Ca2SnTeO6 (C2/m) (+1.5% biaxial strain in the (001) plane) was studied in PBE, where its V/N equals 14.0 Å³ per atom.
Within PBE+U, Ni$_{2}$BiAsO$_{6}$ (Cmcm) is found to have a V/N of 13.3 Å³ per atom.
Within PBE, AgNiAsCl (R3m) is found to have a V/N of 18.7 Å³ per atom.
Within MEAM (force field), Co2Cu3 (R-3m) (-0.5% biaxial strain in the (0001) plane) is found to have a V/N of 11.6 Å³ per atom.
Fe3Li3Se4 (Cm) was studied in PBEsol, where its V/N equals 17.5 Å³ per atom.
Within PBE, alpha-aluminium trifluoride (at 8 GPa) is found to have a V/N of 9.9 Å³ per atom. In experiments on AlF3 (R-3c) at ambient pressure, the volume is 10.92 Å³/atom (diffraction).
lithium metaniobate (LiNbO$_{3}$) (Cc) (at 12 GPa) was studied in PBEsol, where its V/N equals 9.6 Å³ per atom. In experiments on LiNbO3 (R3c) at ambient pressure, the volume is 10.62 Å³/atom (diffraction).
Cd$_{4}$ZnSeS$_{4}$ (Cm) was studied in BLYP, where its V/N equals 26.4 Å³ per atom.